[rev-vdW-DF2] WSSe (space group Imm2), freestanding sheet, 2 ML: computed smallest direct gap = 1.541 eV [lab value: WSSe (alloy, P63/mmc): optical gap = 1.77 eV (1 layer, micro-photoluminescence peak)]
[LDA] NaLiSb2Se4 (space group Cm), (010) surface, 8.6 Å film: computed smallest direct gap = 0.390 eV
[PBE] GaAlBAs3 (space group P3m1), (11-20) slab, 7.7 Å thick layer: computed smallest direct gap = 0.991 eV
[HSE06@PBE] Mo2Te3S (space group Cm): computed smallest direct gap = 1.363 eV